DFT results

formula; symmetry; system; theory; remark; result; experiment
AgZn; Pm-3m; on the lattice of HfZn; GGA-PBEsol; without LO-TO splitting; maximum zone-center phonon frequency (no LO-TO splitting) 111 1/cm; -
Ba3Al2Si2; No. 71; ε_biax = -0.5% in the (001) plane; GGA-PBEsol; -; average volume per atom 30.2 Å^3/atom; unstrained Ba3Al2Si2 (Immm): volume 29.86 Å³/atom (diffraction)
Nb3Se4; -; isolated sheet; WC; -; enthalpy of formation -0.60 eV/atom; -
ScMn6Sn4Ge2; P6/mmm; -; GGA-PBE; -; "electronic DOS in a window of about ±0.4 eV centered on the Fermi energy 0.553 states/eV per atom; spin polarisation of the electronic states near the Fermi level -10.64 %; maximum site-projected spin moment 2.139 μB"; -